monoclinic tin molybdenum sulfide SnMoS4 (Cm) by PBE+D3(BJ) → enthalpy of formation -0.47 eV per atom
orthorhombic Co-Cu-Al compound CoCuAl2 (Pmn21) by DFT-PBEsol → enthalpy of formation -0.32 eV per atom
skippenite (Bi2Se2Te) (R-3m), I_Te, 1 in 7 by PBE+D3(BJ) → energy of substitution -0.24 eV
triclinic Sn4S5Se3 (P1), Cl_S (site 5 of 5), 1 in 10 by r²SCAN+D3(BJ) (remark: doubtful: it includes the strain energy of another functional's geometry) → energy of substitution -0.33 eV
Hg4Se3Te (P3m1), Ag substituting for Hg (site 1 of 4), 1 in 16 by r²SCAN+D3(BJ) (remark: doubtful: the moment doesn't fit the electron count, so bands are partly filled on this k-mesh) → cell spin magnetic moment 0.667 μ_B, highest spin moment of any atom 0.084 μ_B
cubic caesium hexachlorogermanate (Cs2GeCl6) (Fm-3m), (111)-oriented surface, 17.7 Å film by revPBE (remark: doubtful: it includes the strain energy of another functional's geometry) → surface energy γ -0.01 J/m2
tetragonal calcium lanthanum aluminum oxide CaLaAlO4 (I4mm), neutral V_O (next to 2 Al), 35-atom cell by HSE06@PBE → computed largest spacing between adjacent energy levels near the Fermi level 3.264 eV, computed E_gap (HOMO-LUMO) 1.864 eV
CuGa2SiN4 (P-6m2), (11-20) surface, 4.8 Å film by PET-OMAD-S (machine-learned potential) → surface energy γ 1.94 J/m2
(100) orthorhombic SnGeSi4 surface (Imm2), 8.1 Å film, hydrogen-capped by HSE06@PBE → computed electronic band gap 1.58 eV
Li3PS4 (I-42m), (100) surface, 8.3 Å film by DFT-PBEsol → E_vac − E_CBM 3.73 eV
metacinnabar (mercury(II) sulfide), (110)-oriented surface, 6.3 Å film by DFT-PBEsol → computed lowest direct band-gap energy E_dir 0.855 eV; vs experiment: HgS (F-43m): optical gap 0.54 eV (film, absorption edge from transmission and reflection)
tetragonal hafnium tin oxide HfSnO4 (P-421m) by DFT (r2SCAN) → computed electronic band gap 3.35 eV